Simulation summary

compound & space group & case & experiment & method & Drude plasma energy ħω_p [eV] \\
\hline
rhombohedral In$_2$BiTe & R$\bar{3}$m, No. 166 & - & - & r²SCAN+rVV10, from the optical spectrum & 6.00 \\
Th2OsBr2 & R-3m & - & - & r²SCAN, from the optical spectrum & 1.93 \\
tetragonal Th$_2$AlH$_4$ & I4/mcm, No. 140 & - & - & r²SCAN, from the optical spectrum & 3.37 \\
cubic Y$_{12}$Co$_6$Cu & Im$\bar{3}$, No. 204 & - & - & r²SCAN, from the optical spectrum & 1.47 \\
monoclinic Ti$_4$CO$_5$ & C2/m, No. 12 & wavelength: 633, thickness: 10 & - & PBEsol, from the optical spectrum & 2.57 \\
rhombohedral Fe$_{12}$As$_5$ & R32, No. 155 & - & - & r²SCAN+rVV10, from the optical spectrum & 1.68 \\
orthorhombic Nb$_3$B$_4$ & Immm, No. 71 & - & - & r²SCAN, from the optical spectrum & 5.84 \\
tetragonal RaZnBi$_2$ & I4/mmm, No. 139 & - & - & r²SCAN+rVV10, from the optical spectrum & 3.75 \\
cubic Ga$_3$Se$_4$ & P$\bar{4}$3m, No. 215 & - & - & r²SCAN+rVV10, from the optical spectrum & 3.58 \\
tetragonal Ti$_5$Ru & P4/mmm, No. 123 & - & - & r²SCAN, from the optical spectrum & 3.68 \\
rhombohedral Zr$_2$Se$_3$ & R$\bar{3}$, No. 148 & - & - & r²SCAN, from the optical spectrum & 2.69 \\
tetragonal ScCu$_2$Si$_2$ & I4/mmm, No. 139 & - & - & r²SCAN, from the optical spectrum & 4.53 \\
TaW7 & P4/mmm & - & - & r²SCAN+rVV10, from the optical spectrum & 6.41 \\
tetragonal SmAuGa$_3$ & I4mm, No. 107 & - & - & r²SCAN, from the optical spectrum & 4.42 \\
hexagonal YHf$_2$B$_6$ & P6/mmm, No. 191 & - & - & r²SCAN, from the optical spectrum & 5.31 \\
Sn$_2$Pd$_2$Nd & P4/nmm, #129 & - & - & r²SCAN, from the optical spectrum & 5.07 \\
cubic La$_6$FeSn$_2$ & Fm$\bar{3}$m, No. 225 & - & - & r²SCAN, from the optical spectrum & 2.95 \\
orthorhombic BaPd$_2$Sn & Pnma, No. 62 & - & - & r²SCAN, from the optical spectrum & 3.15 \\
GeAs3Se6 & R3 & - & - & r²SCAN, from the optical spectrum & 1.51 \\
orthorhombic Pd$_6$Au$_5$Ge & Immm, No. 71 & - & - & r²SCAN, from the optical spectrum & 5.01 \\
cubic ZrTa$_3$N$_4$ & Pm$\bar{3}$m, No. 221 & wavelength: 633, thickness: 10 & - & PBEsol, from the optical spectrum & 10.15 \\
WC-type VN & P$\bar{6}$m2, No. 187 & - & VN (Fm-3m): plasma energy = 6.4 eV (film, 300 nm, spectroscopic ellipsometry) & r²SCAN, from the optical spectrum & 1.62 \\
monoclinic Sc$_3$AsTe & P2$_1$/m, No. 11 & - & - & r²SCAN+rVV10, from the optical spectrum & 1.94 \\
trigonal Y$_2$ScS$_3$ & P$\bar{3}$m1, No. 164 & - & - & r²SCAN, from the optical spectrum & 6.30 \\
CaZnBi2 & I4/mmm & - & - & r²SCAN, from the optical spectrum & 4.36 \\
Nb3Bi & Pm-3n & - & - & r²SCAN+rVV10, from the optical spectrum & 2.23 \\
Ho2ZnSb4 & P-4m2 & - & - & r²SCAN+rVV10, from the optical spectrum & 4.73 \\
rhombohedral UHfNb$_2$C$_4$ & R3m, No. 160 & - & - & r²SCAN, from the optical spectrum & 3.91 \\
monoclinic Sc$_2$HCl$_2$ & C2/m, No. 12 & - & - & r²SCAN, from the optical spectrum & 1.29 \\
orthorhombic Sc$_4$PSe$_3$ & Cmmm, No. 65 & - & - & r²SCAN, from the optical spectrum & 3.68 \\
monoclinic Sr$_3$PtZn$_3$ & C2/m, No. 12 & - & - & r²SCAN, from the optical spectrum & 3.04 \\
cubic InTa$_3$N$_4$ & Pm$\bar{3}$m, No. 221 & - & - & r²SCAN, from the optical spectrum & 7.73 \\